formula & space group & system & functional & remark & result & experiment \\
\hline
magnesium zinc oxide (MgZn₃O₄) & P3m1 & ε = +4.5% along [0001], all other strain components zero & r2SCAN & - & computed smallest direct gap 1.553 eV & MgZn3O4 (alloy, P63mc): band gap = 3.83 eV (film, optical absorption) \\
Zn3As2O8 & C2/c & - & MACE-MPA-0 (machine-learned potential) & - & shear modulus (Hill average) 18.83 GPa; Young's modulus (Hill average) 47.86 GPa; Poisson's ratio (Hill average) 0.271; longitudinal speed of sound in a polycrystal 3.870 km/s; transverse speed of sound in a polycrystal 2.168 km/s; elastic Debye temperature 290.6 K & - \\
intermetallic TaNbW₂ & F4̄3m & at 12 gigapascals & WC & - & density of states within about 0.2 eV of the Fermi level 0.591 states/eV per atom; mean Fermi velocity 7.854 10⁵ m/s & - \\
NaPt2S3 & R-3m & - & PBEsol & - & bulk modulus 40 GPa & - \\
hafnium zirconium titanium oxide (Hf₂ZrTiO₈) & Pmm2 & at 4.5 gigapascals & PBE & - & computed band gap 2.7 eV & - \\
Mn2SSe & C222 & - & TPSS & doubtful: it includes the strain energy of another functional's geometry & formation energy -0.6 eV per atom & - \\
intermetallic Al₃Mo₂ & Fmmm & - & SevenNet-l3i5 (machine-learned potential) & - & formation energy 0.0 eV per atom & - \\
Zn₆SSe₅ & Cm & - & PET-OMAD-S+D3(BJ) (machine-learned potential) & - & shear modulus (Hill average) 28.79 GPa; Young's modulus (Hill average) 75.97 GPa; Poisson's ratio (Hill average) 0.319; longitudinal speed of sound in a polycrystal 4.496 km/s; transverse speed of sound in a polycrystal 2.317 km/s; elastic Debye temperature 279.4 K & - \\
scandium magnesium oxide (Sc₂MgO₄) & R3m & at 5 gigapascals & PBEsol & - & change in volume -3.153 % & - \\
cristobalite-type GeO₂ & P4₁2₁2 & uniaxial strain ∥ [110]: -0.5% & PBEsol & - & lowest optical phonon at the zone centre (negative if imaginary) 69.58 cm⁻¹; mean electronic relative permittivity 2.966; long-wavelength refractive index (mean over directions) 1.722 & unstrained GeO2 (P42/mnm): electronic permittivity = 4.1 (in the basal plane); unstrained GeO2 (amorphous): refractive index = 1.6176 (at 486 nm) \\
intermetallic Pt₂AgCu₅ & Cmmm & biaxial ε_∥ = +0.75%, (010) plane & SevenNet-l3i5 (machine-learned potential) & - & volume 14 Å³ per atom & - \\
K2NiF4-type Ba₂SnO₄ & - & - & PBEsol & without LO-TO splitting & highest zone-center phonon frequency 605 cm⁻¹ & - \\
BaCo₂CN & Fmmm & - & PBE & - & density of states within about 0.2 eV of the Fermi level 0.555 states/eV per atom & - \\
Zn₆SiGeO₂ & Imm2 & - & PBE & - & density 5.617 g/cm³; mean distance to the nearest neighbour 2.233 Å; lattice constant a 5.311 Å; lattice constant b 9.819 Å; lattice constant c 5.952 Å; mean distance from the Zn site to its 2 nearest neighbours 2.264 Å & - \\
strontium hafnium tin oxide (Sr₂HfSnO₆) & I4/m & - & PBE & - & volume 14 Å³ per atom & - \\
zirconium cobalt bismuth antimonide (Zr₂Co₂BiSb) & R3m & - & WC & - & computed band gap 1.0 eV & - \\
Nb₂V₂CN₃ & Cm & uniaxial strain ∥ [001]: -3% & PBE & - & lattice constant a 10.17 Å; lattice constant b 3.086 Å; lattice constant c 5.132 Å; density 7.145 g/cm³; mean distance to the nearest neighbour 2.048 Å; shortest distance from Nb to its first shell of neighbours 2.050 Å & - \\
ZrSiO₄ & Cmmm & - & GW (G0W0@PBEsol) & - & computed band gap 3.2 eV & ZrSiO4 (amorphous): band gap = 6.0 eV \\
Sb₂STe₂ & R3m & - & LDA & doubtful: the k-points may have missed a band edge, or a crossing of bands & computed band gap 0.2 eV & - \\
intermetallic Pt₃Cd₃Pb₂ & Pmm2 & - & PBEsol & doubtful & density of states within about 0.2 eV of the Fermi level 0.359 states/eV per atom & - \\
LaAlNb2O8 & C2 & - & LDA & - & mean distance from the Al site to its 8 nearest neighbours 2.439 Å & - \\
yttrium scandium indium nitride (YSc₂In₂N₅) & Immm & biaxial ε_∥ = -0.8%, (001) plane & MACE-MPA-0+D3(BJ) (machine-learned potential) & - & volume 12 Å³ per atom & - \\
intermetallic MnCoNi₆ & P4/mmm & - & PBEsol & - & net magnetic moment 1.1 μB per atom & - \\
hafnium titanium nitride (Hf₃Ti₂N₅) & C2/m & - & PBE & - & volume 11 Å³ per atom & - \\